Calculated properties

[PBEsol] rhombohedral BiAlO3 [R3c], -2% biaxial strain in the (0001) plane: atomic volume = 10.8 A^3/atom
[GFN1-xTB (tight binding)] monoclinic Ti6HfN7 [C2/m], uniaxially strained by -0.8% along [001]: atomic volume = 9.2 A^3/atom
[PBE+rVV10L] tetragonal CoFeMn2 [P4/mmm]: atomic volume = 11.2 A^3/atom
[PET-OMat-S (machine-learned potential)] trigonal SnPdNiAu [P3m1], -2% (11-20) biaxial strain: atomic volume = 18.4 A^3/atom
[PBE] cubic ZnSb2 [Pa-3]: atomic volume = 25.5 A^3/atom
[PBEsol] SrCaTi2O6 [P4/mmm]: atomic volume = 11.6 A^3/atom
[PBE] Ta4Nb3C7 [R-3m], -1% biaxial strain in the (0001) plane: atomic volume = 11.1 A^3/atom
[PBE] WO3 [Cmcm]: atomic volume = 14.4 A^3/atom [measured: WO3 (P21/c): volume = 13.22 Å³/atom (diffraction)]
[PBE] Si5C4Ge [R3m], at 5 GPa (remark: doubtful: the cell's symmetry or starting geometry may have kept it from a lower structure): atomic volume = 12.2 A^3/atom
[PBE] MnFe2Si [Fm-3m]: atomic volume = 11.0 A^3/atom [measured: volume = 10.92 Å³/atom (diffraction)]
[PBE] T′-CuPr2O4 [I4/mmm], P = 7.5 GPa: atomic volume = 12.8 A^3/atom [measured: CuPr2O4 (I4/mmm) at ambient pressure: volume = 13.69 Å³/atom (diffraction)]
[PBE] orthorhombic FeAsI [Pmn21]: atomic volume = 20.4 A^3/atom
[CHGNet 0.3.0 (machine-learned potential)] cubic perovskite CaCsBr3 [Pm-3m]: atomic volume = 38.6 A^3/atom
[PET-OMat-S (machine-learned potential)] monoclinic GaAlIn2Sc2N6 [Cm]: atomic volume = 13.8 A^3/atom
[PBE+D3(BJ)] hexagonal MoW3Se8 [P-6m2], P = 4 GPa: atomic volume = 18.7 A^3/atom
[PET-OMat-S (machine-learned potential)] tetragonal NiCo2Si6 [I4/mmm], -1% (001) biaxial strain: atomic volume = 12.8 A^3/atom